Computed values

chalcostibite CuSbS2, ε_biax = -0.8% in the (001) plane
functional: MACE-MPA-0+D3(BJ) (machine-learned potential)
V/N: 20 Å3/atom
experiment: unstrained CuSbS2 (Pnma): volume 20.70 Å³/atom (diffraction)

GaAl3P2Sb2 (P-4m2), +2% biaxial strain in the (001) plane
functional: r2SCAN+D3(BJ)
V/N: 25 Å3/atom

Ni3W2Si (P63/mmc, hexagonal), uniaxial strain ε = -1% along [0001]
functional: DFT-PBE
V/N: 12 Å3/atom

CoMnNa2As2 (P-4m2, tetragonal), ε_biax = +1.6% in the (110) plane
functional: MACE-MPA-0 (machine-learned potential)
V/N: 19 Å3/atom

In2O3 (P3121, trigonal), ε_biax = -0.5% in the (11-20) plane
functional: DFT-PBEsol
V/N: 12 Å3/atom
experiment: unstrained In2O3 (R-3c): volume 12.61 Å³/atom (diffraction)

Al4P3Sb (R3m), -1% uniaxial strain along [0001]
functional: GFN1-xTB (tight binding)
V/N: 22 Å3/atom

Cd2Sn2MgS5 (Imm2, orthorhombic), ε_biax = -0.8% in the (010) plane
functional: DFT-PBEsol
V/N: 21 Å3/atom

Pt (Fm-3m, cubic)
functional: DFT (r2SCAN)
V/N: 15 Å3/atom
experiment: volume 15.08 Å³/atom (diffraction)

Fe2OS (R3m, rhombohedral)
functional: PET-OMat-S (machine-learned potential)
remark: doubtful: it relaxed to a cell whose proportions differ from the given one's by over 8%
V/N: 14 Å3/atom

Ta2I (C2/m, monoclinic)
functional: PET-MAD-S 1.6 (machine-learned potential)
V/N: 21 Å3/atom

TaSiC2 (P3m1, trigonal), ordered, space group P3m1, 38% unlike pairs
functional: PET-OMat-S (machine-learned potential)
V/N: 12 Å3/atom

P2S5 (Fdd2, orthorhombic)
functional: DFT-PBEsol
V/N: 24 Å3/atom